When ScGe2SbSe5 [P3m1] is calculated with HSE06, the computed smallest direct gap is 0.991 eV. We ran PBEsol on Ca$_3$SbPO$_8$ [R3m] and found that its a is 5.582 Å, its lattice parameter c is 18.71 Å, its density ρ is 3.957 g/cc and its average nearest-neighbor distance is 1.837 Å. When ordered In$_{0.5}$Al$_{0.5}$Sb [I$\bar{4}$2d] (+2% (001) biaxial strain) is calculated with PW91, the computed energy band gap is 0.30 eV. We ran PBEsol on 4H-Ge [P63/mmc] (+3.38% shear strain between [1-100] and [0001]) and found that its average nearest-neighbor distance is 2.453 Å, its d$_{min}$(Ge–first shell) is 2.451 Å and its longest Ge–neighbour distance in the first coordination sphere is 2.480 Å. When HfPtS$_4$ [P2/m] is calculated with PBE+D3(BJ), the a is 5.623 Å, the lattice constant b is 3.596 Å, the lattice parameter c is 5.883 Å, the density ρ is 7.011 g/cc, the average nearest-neighbor distance is 2.446 Å and the interaxial angle β in the conventional cell is 92.23 degrees. When Tl4AgScH8 [Cmmm] is calculated with PET-MAD-S 1.6 (machine-learned potential), the formation energy is 0.32 eV/atom. When ZrTiGe2 [Pmmn] is calculated with MACE-MPA-0 (machine-learned potential), the average volume per atom is 17.7 Å³/atom. When TiMoN$_2$ [P$\bar{6}$] (+0.8% (0001) biaxial strain) is calculated with PET-OMat-S (machine-learned potential), the energy difference ΔE with respect to the unstrained lattice is 2.434 meV atom⁻¹ and the avg. in-plane stress (+ = tension) is 4.458 GPa. When Na$_3$AsS$_4$ [P$\bar{4}$2$_1$c] (in the Na$_3$AsSe$_4$ lattice) is calculated with PBE, the average nearest-neighbor distance is 2.493 Å and the average distance from the S site to its first coordination shell is 2.211 Å. When InB$_2$Sb$_3$ [P3m1] (P = 1.5 GPa) is calculated with r²SCAN, the density ρ is 6.074 g/cc, the average nearest-neighbor distance is 2.362 Å and the ⟨d$_{NN}$⟩ (B site, 4-fold coordination) is 2.230 Å. We ran SevenNet-0 (machine-learned potential) on BaScBO$_3$F$_2$ [P$\bar{6}$2c] and found that its average volume per atom is 13.6 Å³/atom. We ran PET-MAD-S 1.6 (machine-learned potential) on Y$_2$GaIn$_2$As [Amm2] and found that its compression modulus is 47 GPa. We ran PET-OMat-S (machine-learned potential) on Ni$_2$H [R$\bar{3}$m] (-1% uniaxial strain parallel to [0001]) and found that its average volume per atom is 7.8 Å³/atom. When ZrGeO4 [P4/nbm] is calculated with rigid-ion Morse (force field), the compression modulus is 262 GPa. Measurements on ZrGeO4 (I41/a) find a bulk modulus of 238 GPa (high-pressure angle-dispersive powder X-ray diffraction). We ran PBE on CoNi2O3 [P-3m1] and found that its maximum local spin moment is 2.544 μB. We ran PBE on ordered Ba$_{0.5}$Sr$_{0.5}$Pb$_3$ [Fm$\bar{3}$m] and found that its formation energy is -0.37 eV/atom.